Computed values

Formula, Space group, Case, Theory, Remark, Result, experiment
CsCl-type NiAl, -, -, r2SCAN meta-GGA, -, lattice constant a 2.862 Å; density 6.072 g/cm³; mean distance to the nearest neighbour 2.478 Å; shortest distance from Ni to its first shell of neighbours 2.478 Å; longest distance from Ni to its first shell of neighbours 2.478 Å, "a = 2.881 Å (B2), density 5.9 g/cm³ (B2)"
orthorhombic PbAl2TiO6, "Imm2, no. 44", -, MACE-MPA-0+D3(BJ) (machine-learned potential), without LO-TO splitting, highest zone-center phonon 792 cm-1, -
monoclinic W4SSe7, "Pm, no. 6", -, GFN1-xTB (tight binding), doubtful, electron effective mass 0.58 m_e, -
rhombohedral TiYSc2O6, "R32, no. 155", -, DFT (PBE), -, magnetic moment 0.10 μB/atom, -
hexagonal TaCo6Ge6, "P6/mmm, no. 191", -2% [1-100] uniaxial strain, DFT (PBE), -, "density of states within about 0.4 eV of the Fermi level 0.769 states/eV per atom; energy relative to the unstrained cell 4.589 meV/atom; uniaxial stress, positive in tension -5.565 GPa", -
trigonal GaY2N3, "P3m1, no. 156", -, MACE-MPA-0 (machine-learned potential), -, shear modulus (Hill average) 25.87 GPa; Young's modulus (Hill average) 71.21 GPa; elastic constant C11 150.5 GPa; elastic constant C12 81.97 GPa; elastic constant C13 93.55 GPa; elastic constant C33 89.60 GPa, -
MgSiO3 perovskite, -, -, PET-OMat-S+D3(BJ) (machine-learned potential), -, energy relative to the C2/m structure -57.93 meV/atom, -
anatase TiO2, -, under biaxial strain of -3% in the (100) plane, GFN1-xTB (tight binding), -, "hole mass (harmonic mean over directions) 0.936 m_e; energy relative to the unstrained cell 9.041 meV/atom; mean in-plane stress, positive in tension -5.580 GPa", "unstrained TiO2 (anatase, I41/amd): hole mass 0.8 m_e (298 K)"
trigonal HfSiC2, "P3m1, no. 156", under biaxial strain of +1.5% in the (0001) plane, PET-MAD-S 1.6 (machine-learned potential), -, volume 13.4 Å³/atom, -
ZnSe, -, under biaxial strain of -1% in the (001) plane, DFT (PBE), doubtful, mean electronic relative permittivity 7.452; long-wavelength refractive index (mean over directions) 2.730, "unstrained ZnSe (F-43m): electronic permittivity 5.9, refractive index 2.66 (wavelength given as 500-600 nm)"
orthorhombic TiW, "Cmmm, no. 65", "+3% biaxial strain parallel to (010), zero out-of-plane strain", EAM (force field), -, lowest optical phonon at the zone centre (negative if imaginary) 88.84 cm⁻¹, -
rhombohedral ScBi2AlO6, "R-3, no. 148", -, MACE-MPA-0 (machine-learned potential), -, bulk modulus 100 GPa, -